DFT results

[PBE] TaMo4, film, in (0001) orientation,, slab thickness ca. 14 Å, Miller indices {111} in the underlying cubic lattice, Nb substitution at the outermost Mo positions: density of states within about 0.2 eV of the Fermi energy = 0.628 states/eV per atom
[LDA] NiTeSe (P3m1, no. 156), substitutional S on the Te site, 1 of 9 replaced: density of states within about 0.4 eV of the Fermi energy = 0.485 states/eV per atom
[PBE] ordered Sn0.5Si0.5O2(100) (P-421m, no. 113), slab thickness = 4.5 Å: conduction band minimum below the vacuum level = 5.11 eV
[MACE-MPA-0 (machine-learned potential)] PdSeS (P21/c, no. 14) (remark: doubtful: it relaxed to a cell whose proportions differ from the given one's by over 8%): incompressibility = 31 GPa
[PBEsol] ordered In0.2Ga0.8As0.8P0.2 (I-4, no. 82): volume = 23.1 Å³ per atom
[PBEsol] Mg3In2SiO8 (P1), neutral In vacancy (site 1 of 2), 28-atom cell (remark: doubtful: it relaxed to a cell whose proportions differ from the given one's by over 8%): net spin magnetisation per cell = 3.001 μ_B, highest spin moment of any atom = 0.468 μ_B
[optB88-vdW] ScNbS4 (P2/m, no. 10): density of states within about 0.2 eV of the Fermi energy = 0.136 states/eV per atom
[PBE] ordered PtGe0.5Si0.5(010) (P21/m, no. 11), slab thickness = 7.3 Å: density of states within about 0.2 eV of the Fermi energy = 0.408 states/eV per atom
[PBE+D3(BJ)] ordered BiBr0.5I2.5 (Cm, no. 8), nanosheet, layer count 1 (remark: doubtful): ionisation energy = 6.55 eV
[LDA] Heusler LiNi2Sn(110), slab thickness = 6.4 Å: calculated band-gap energy = 0.00 eV
[PBE] InAl2AsSb2(010) (Cm, no. 8), slab thickness = 8.7 Å: conduction band minimum below the vacuum level = 3.93 eV
[PBE+D3(BJ)] In3Al2AsSb4 (R3m), (11-20) surface, 8.9 Å film: ionisation energy = 4.71 eV
[MS2] Ge3H, nanosheet, outermost H replaced by Cl: conduction band minimum below the vacuum level = 5.50 eV
[PBEsol0] TiSiO4 (C2, no. 5), substitutional P on the O site (site 4 of 5), 1 of 24 replaced: calculated largest Eg near the Fermi energy = 3.412 eV, calculated E_gap (HOMO-LUMO) = 3.412 eV, net spin magnetisation per cell = 1 μ_B, highest spin moment of any atom = 0.380 μ_B
[PET-OMat-S (machine-learned potential)] ordered Cd0.5Zn0.5S (R3m, no. 160), neutral vacant Cd site, 28-site supercell, all Δμ = 0 relative to the elemental phases: energy of formation = 3.70 eV
[PBEsol] B2 CoFe (Pm-3m), (110) surface, 11.9 Å film: surface energy γ = 2.65 J/m^2
[r2SCAN] monoclinic Ba2BiTaO6(010), slab thickness = 9.1 Å: surface energy γ = 0.92 J/m^2
[SCAN] Si7Ge (Cm), neutral Ge vacancy, 32-atom cell, Ge-rich (remark: doubtful: it includes the strain energy of another functional's geometry): energy of formation = 3.15 eV
[r2SCAN+rVV10] Pb8Se3STe4 (R-3m): CBM effective mass = 0.15 m_0
[PBE] ordered Ga0.5Al0.5N(100) (Pmn21, no. 31), slab thickness = 9.5 Å: surface energy γ = 1.93 J/m^2
[SevenNet-0 (machine-learned potential)] Bi2FeRuO6 (R3) (remark: doubtful: the cell and its end members may not have kept one structure): formation energy referenced to the R3c phases of BiRuO3 and BiFeO3 = -4.465 meV/atom
[PET-OMAD-S (machine-learned potential)] ordered Ta0.75Nb0.25 (Fm-3m, no. 225): formation energy per atom = 0.00 eV atom⁻¹
[PBEsol] MgHgCd2Te4 (I-4): CBM effective mass = 0.06 m_0
[PBE0@PBE] La2O3 (P-3m1), N substituting for O (6-fold site), under -1% of biaxial strain in the (0001) plane, 1 in 18: calculated E_gap (HOMO-LUMO) = 2.591 eV, net spin magnetisation per cell = 1 μ_B, highest spin moment of any atom = 0.271 μ_B
[LDA] ordered NaAgSe0.25S0.25Te0.5 (I4mm, no. 107), substitutional Mn on the Ag site, 1 of 8 replaced (remark: doubtful: the moment doesn't fit the electron count, so bands are partly filled on this k-mesh): calculated E_gap (HOMO-LUMO) = 0.000 eV
[PBEsol] HfSiC2 (P3m1, no. 156), substitutional Al on the Si site (site 2 of 2), 1 of 8 replaced (remark: doubtful): net spin magnetisation per cell = 0.313 μ_B, highest spin moment of any atom = 0.055 μ_B
[LDA] ordered Ga0.75Al0.25N (P3m1, no. 156), neutral vacant Ga site (site 2 of 3), cell size N_atoms = 32: average outward movement of the atoms coordinating the defect site = 0.171 Å, displacement d_max of the most displaced host atom = 0.174 Å
[PBE] Y4AsO4Cl (P2/m, no. 10): calculated largest Eg near the Fermi energy = 0.950 eV, calculated E_gap (HOMO-LUMO) = 0.950 eV
[r2SCAN] WMo3N4 (P-3m1), neutral W vacancy, 32-atom cell: average outward movement of the atoms coordinating the defect site = -0.002 Å, displacement d_max of the most displaced host atom = 0.109 Å
[PBE] Na3LiBr2Cl2 (Cmm2): volume = 30.5 Å³ per atom
[LDA] BaPb3(0001) (R-3m, no. 166), slab thickness = 14.2 Å: surface energy γ = 0.51 J/m^2
[PBEsol] MgLu (P-6m2, no. 187): volume = 25.7 Å³ per atom; vs measured: MgLu (Pm-3m): volume 25.89 Å³/atom (diffraction)